Simulation summary

[HSE] Ba2LaTaO6 in R-3, No. 148, Fe-for-Ta substitution, 1 in 4: computed widest band gap in the vicinity of the Fermi level = 2.301 eV, computed occupied-unoccupied gap = 2.301 eV, total spin moment per cell = 3 μB, highest spin moment of any atom = 2.932 μB
[r2SCAN+D3(BJ)] Bi3SbSe3Te3 in Cm, As substituting for Bi (site 1 of 3), 1 in 12: computed widest band gap in the vicinity of the Fermi level = 0.435 eV, computed occupied-unoccupied gap = 0.435 eV
[r²SCAN] Mg2Cd4Se3Te3 in Cm, In substituting for Mg (next to 3 Se and 1 Te), 1 in 6: computed widest band gap in the vicinity of the Fermi level = 0.751 eV, computed occupied-unoccupied gap = 0.000 eV
[optB88-vdW] LiTiIrSi in F-43m, No. 216, neutral Si vacancy, 64-atom cell: computed widest band gap in the vicinity of the Fermi level = 0.286 eV, computed occupied-unoccupied gap = 0.000 eV
[GW (G0W0 from r2SCAN)] ordered K0.6Na0.4I in Immm, No. 71, S-for-I substitution (next to 4 K and 2 Na), 1 in 15 (remark: doubtful): computed widest band gap in the vicinity of the Fermi level = 3.088 eV
[N12] magnesium cyanamide (MgCN2) in P63/mmc, No. 194, B-for-C substitution, 12.5% B (remark: doubtful: the moment doesn't fit the electron count, so bands are partly filled on this k-mesh): computed widest band gap in the vicinity of the Fermi level = 3.584 eV, computed occupied-unoccupied gap = 0.000 eV
[GGA-PBEsol] CsHSe in R3m, No. 160: computed widest band gap in the vicinity of the Fermi level = 2.594 eV, computed occupied-unoccupied gap = 2.594 eV
[HISS] orthorhombic zinc germanium nitride in Pna21, No. 33: computed widest band gap in the vicinity of the Fermi level = 4.081 eV, computed occupied-unoccupied gap = 4.081 eV; vs observed: band gap 3.4 eV (photoluminescence)
[HISS+SOC] La2Y2Zr3O12 in R-3, No. 148, Sc-for-La substitution, 1 in 4: computed widest band gap in the vicinity of the Fermi level = 6.389 eV, computed occupied-unoccupied gap = 6.389 eV
[r2SCAN+D3(BJ)] Ga5Al2As5Sb2 in P1, neutral As interstitial, 28-atom cell: computed widest band gap in the vicinity of the Fermi level = 0.574 eV, computed occupied-unoccupied gap = 0.000 eV
[DD-RSH-CAM] ZnHfN2 in I-42d, No. 122, C-for-N substitution, 1 in 16 (remark: doubtful): computed widest band gap in the vicinity of the Fermi level = 1.708 eV
[DFT-LDA] IrSnSe in P21/c, As substituting for Sn, 1 in 12: computed widest band gap in the vicinity of the Fermi level = 0.279 eV, computed occupied-unoccupied gap = 0.000 eV
[GGA-PBEsol] KHO in P21/c, No. 14, neutral He at an interstitial site, 24-atom cell: computed widest band gap in the vicinity of the Fermi level = 4.040 eV, computed occupied-unoccupied gap = 4.040 eV
[r2SCAN+rVV10] tetradymite-type Sb2SeTe2, Al-for-Sb substitution, 7.14% Al: computed widest band gap in the vicinity of the Fermi level = 0.521 eV, computed occupied-unoccupied gap = 0.521 eV; vs observed: undoped Sb2SeTe2 (R-3m): band gap 0.34 eV (296 K, optical transmission)
[evGW@r2SCAN] Cd6SSe2Te3 in Pmm2: computed widest band gap in the vicinity of the Fermi level = 1.183 eV, computed occupied-unoccupied gap = 1.183 eV
[HSE] CuAu-ordered copper indium sulfide in P-4m2, No. 115: computed widest band gap in the vicinity of the Fermi level = 1.222 eV, computed occupied-unoccupied gap = 1.222 eV; vs observed: CuInS2 (chalcopyrite, I-42d): band gap 1.53 eV (single crystal, 300 K, spectroscopic ellipsometry)
[HSE] Rb2CdNiF6 in Fm-3m, No. 225, neutral F vacancy, 30-atom cell (remark: not the ground state): computed widest band gap in the vicinity of the Fermi level = 2.658 eV, computed occupied-unoccupied gap = 1.110 eV, total spin moment per cell = 5 μB, highest spin moment of any atom = 1.792 μB
[HSE] CsRbHgTe in F-43m, No. 216, Se-for-Te substitution, 1 in 8: computed widest band gap in the vicinity of the Fermi level = 2.393 eV, computed occupied-unoccupied gap = 2.393 eV
[HISS+SOC] ordered Cd0.5Hg0.25Zn0.25S in Pmm2, No. 25, neutral Zn-on-Cd antisite defect, 32-atom cell: computed widest band gap in the vicinity of the Fermi level = 2.166 eV, computed occupied-unoccupied gap = 2.166 eV
[mBEEF] Li3RhH4 in Cmcm, neutral Li interstitial, 48-atom cell: computed widest band gap in the vicinity of the Fermi level = 0.423 eV, computed occupied-unoccupied gap = 0.000 eV
[mBJ] ordered Sn0.25Si0.25Ge0.5 in C222, No. 21, Pb-for-Si substitution (site 2 of 2), 16.7% Pb: computed widest band gap in the vicinity of the Fermi level = 0.405 eV, computed occupied-unoccupied gap = 0.405 eV
[DD-r2SCANH] PdSnSe3 in C2/m, neutral Sn vacancy, 30-atom cell (remark: doubtful): computed widest band gap in the vicinity of the Fermi level = 0.713 eV, computed occupied-unoccupied gap = 0.713 eV, total spin moment per cell = 2 μB
[HSE] In5Ga2P4As3 in Cm, No. 8, Cd-for-In substitution (site 5 of 5), 1 in 10: computed widest band gap in the vicinity of the Fermi level = 0.931 eV, computed occupied-unoccupied gap = 0.000 eV
[rev-vdW-DF2] B8 barium oxide, Ti-for-Ba substitution, 1 in 18: computed widest band gap in the vicinity of the Fermi level = 2.053 eV, computed occupied-unoccupied gap = 0.295 eV; vs observed: undoped BaO (NaCl structure, Fm-3m): band gap 3.98 eV (2 K, direct, at X)
[rVV10] polonium tetraiodide (PoI4) in P-1, No. 2, S-for-I substitution (2-fold site), 1 in 24: computed widest band gap in the vicinity of the Fermi level = 1.039 eV, computed occupied-unoccupied gap = 0.075 eV
[HSE] Sr4HfCoO8 in Cmmm, No. 65, neutral Sr vacancy (site 1 of 2), 28-atom cell: computed widest band gap in the vicinity of the Fermi level = 1.748 eV, computed occupied-unoccupied gap = 1.748 eV, total spin moment per cell = 4 μB, highest spin moment of any atom = 1.618 μB
[BEEF-vdW] Cr2TiO4 in C2/c, No. 15, neutral O vacancy, 28-atom cell: computed widest band gap in the vicinity of the Fermi level = 0.743 eV, computed occupied-unoccupied gap = 0.743 eV
[HSE] ordered Cd0.5Zn0.5S0.375Se0.625 in P3m1, No. 156, Cu-for-Zn substitution (site 2 of 4), 1 in 12 (remark: doubtful: a missing or small moment may come from starting with too little spin, or none): computed widest band gap in the vicinity of the Fermi level = 1.700 eV, total spin moment per cell = 0.000 μB, highest spin moment of any atom = 0.000 μB
[HISS] EuI2 in P21/c: computed widest band gap in the vicinity of the Fermi level = 3.914 eV, computed occupied-unoccupied gap = 3.914 eV, highest spin moment of any atom = 6.982 μB
[HSE12+SOC] Cu2ZnSiS2Te2 in C2, No. 5: computed widest band gap in the vicinity of the Fermi level = 2.070 eV, computed occupied-unoccupied gap = 2.070 eV
[HSE] chalcostibite copper antimony disulfide, Si-for-S substitution (3-fold site), 1 in 16: computed widest band gap in the vicinity of the Fermi level = 0.591 eV, computed occupied-unoccupied gap = 0.023 eV; vs observed: undoped CuSbS2 (Pnma): band gap 1.5 eV (approximate)
[MGGAC] Cs2Al2As2O9 in P-1, No. 2: computed widest band gap in the vicinity of the Fermi level = 5.304 eV, computed occupied-unoccupied gap = 5.304 eV